According to r2SCAN, MnRh (Pm-3m) has a volume of 14.0 A^3/atom. Measurements on it find a volume of 14.20 Å³/atom (diffraction). According to HSEsol, Ca8Y7Bi8TiSe32 (C2/m) has a volume of 28.0 A^3/atom. According to r2SCAN, Pd5Al6 (P-3m1) has a volume of 15.0 A^3/atom. According to r2SCAN, Ga2Ag5 (C2/c) has a volume of 16.9 A^3/atom. According to revTPSS, hafnium nitride (HfN) (P63/mmc) has a volume of 11.6 A^3/atom. In the lab, HfN (Fm-3m) shows a volume of 11.53 Å³/atom (diffraction). According to r2SCAN, Ti10Si3As3 (P-62m) has a volume of 15.5 A^3/atom. At the r2SCAN level, Ga12Si36C36AsN11 (Cm) shows a volume of 10.7 A^3/atom. According to r²SCANh, Ba24Ge7MoO40 (I-4m2) has a volume of 17.3 A^3/atom. At the r2SCAN level, BaLi2Te2 (Pnma) shows a volume of 29.4 A^3/atom. According to r2SCAN, cobalt manganite (CoMn2O4) (I41/amd) has a volume of 10.7 A^3/atom. At the r2SCAN level, Ca12SeO11F12 (P1) shows a volume of 13.7 A^3/atom. According to r2SCAN, Tl3PdBa (I4mm) has a volume of 29.1 A^3/atom.